SrBi2Ta2O9 (I4/mmm): calculated and measured properties

Lattice constant a: calculated: r²SCAN 3.911 Å | experiment: 3.927 Å (diffraction)
Lattice constant c: calculated: r²SCAN 24.7 Å | experiment: 25.142 Å (diffraction)
Volume: calculated: GGA-PBEsol 13.35 Å³/atom; r2SCANh 13.33 Å³/atom; PET-OMat-S (machine-learned potential) 13.89 Å³/atom; PET-OMAD-S (machine-learned potential) 13.33 Å³/atom; HSE 13.42 Å³/atom; r²SCAN 13.44 Å³/atom; r2SCAN+rVV10 13.27 Å³/atom | experiment: 13.85 Å³/atom (diffraction)